First-principles data

- YAg$_{2}$ [I4/mmm]: LAK unit cell dimension a 3.802 angstrom, cell parameter along the c axis 9.551 angstrom; vs experiment: a = 3.701, c = 9.201 Å (MoSi2 type)
- Cd4P2I3 [Pbca]: vdW-DF3-opt2 unit cell dimension a 12.611 angstrom, b lattice parameter 12.956 angstrom, cell parameter along the c axis 12.708 angstrom; vs experiment: a = 12.654, b = 12.89, c = 12.725 Å (diffraction, on the paper's own axes)
- C15 GdIr$_{2}$: rVV10 unit cell dimension a 7.679 angstrom; vs experiment: a = 7.55 Å (C15 Cu2Mg type)
- Heusler Ru$_{2}$MnGa: PBE unit cell dimension a 5.987 angstrom; vs experiment: a = 5.992 Å (L21, 298 K)